{"formula": "intermetallic TiTaNbIr", "sg": "F-43m, No. 216", "case": "-1.5% equibiaxial strain in (001), other strain components zero", "xc": "DFT-PBEsol", "density of states within about 0.2 eV of the Fermi level [states/eV per atom]": 0.695, "mean Fermi velocity [10⁵ m/s]": 3.865, "energy relative to the unstrained cell [meV/atom]": 11.91, "mean in-plane stress, positive in tension [GPa]": -8.467}
{"formula": "AlGaP2O8", "sg": "Cm", "xc": "DFT-HSE06", "calculated smallest direct gap [eV]": 6.405}
{"formula": "magnesium lead sulfide Mg3Pb4S7", "sg": "R-3m, No. 166", "case": "+2.25% [0001] uniaxial strain", "xc": "DFT-r2SCAN", "volume [Å³ per atom]": 23}
{"formula": "yttrium zirconium nitride YZr2N3", "sg": "P-3m1, No. 164", "xc": "PET-OMat-S (machine-learned potential)", "shear modulus (Hill average) [GPa]": 139.4, "Young's modulus (Hill average) [GPa]": 340.6, "elastic constant C11 [GPa]": 377.4, "elastic constant C12 [GPa]": 107.5, "elastic constant C13 [GPa]": 122.1, "elastic constant C33 [GPa]": 378.4}
{"formula": "intermetallic HfNb4", "sg": "R-3m, No. 166", "xc": "DFT-HSE06", "volume [Å³ per atom]": 19}
{"formula": "Cd5S2SeTe2", "sg": "C2/m, No. 12", "xc": "WC", "calculated band gap [eV]": 0.0}
{"formula": "In2PAs", "sg": "R3m", "case": "+1% biaxial strain in the (0001) plane", "xc": "DFT-PBEsol", "remark": "without LO-TO splitting", "highest zone-center phonon [cm⁻¹]": 315}
{"formula": "CdHgZn2S4", "sg": "P-42m", "xc": "DFT-r2SCAN", "lattice constant a [Å]": 5.595, "lattice constant c [Å]": 5.732, "density [g/cm³]": 5.293, "mean distance to the nearest neighbour [Å]": 2.399}
{"formula": "Li3VS3Se", "sg": "R3m", "xc": "DFT-r2SCAN", "lowest optical phonon at the zone centre (negative if imaginary) [cm⁻¹]": 68.53}
{"formula": "FeB", "sg": "Cmcm", "xc": "r2SCAN+rVV10", "volume [Å³ per atom]": 8, "lab value": "FeB (Pnma): volume = 8.23 Å³/atom (300 K, diffraction)"}
{"formula": "Au2Al2SSe3", "sg": "C2", "xc": "DFT-PBEsol", "bulk modulus [GPa]": 40}
{"formula": "intermetallic HfSc3Ir2", "sg": "Fmm2, No. 42", "case": "fixed HfSc3Co2 cell", "xc": "HSEsol", "calculated band gap [eV]": 0.0}
{"formula": "intermetallic CoNi2Cu", "sg": "P4/mmm, No. 123", "case": "fixed CoPt2Cu cell", "xc": "DFT-HSE06", "calculated band gap [eV]": 0.0}
{"formula": "Nb4Pt", "sg": "Fmmm", "xc": "r2SCAN+D3(BJ)+SOC", "volume [Å³ per atom]": 17}
{"formula": "ZnMoO4 (zinc molybdate)", "sg": "P2/c, No. 13", "case": "+3% [001] uniaxial strain", "xc": "DFT-PBEsol", "volume [Å³ per atom]": 11, "lab value": "unstrained ZnMoO4 (P-1): volume = 14.27 Å³/atom (diffraction)"}
{"formula": "intermetallic PtCd2", "sg": "Fm-3m, No. 225", "xc": "LDA+SOC", "volume [Å³ per atom]": 20}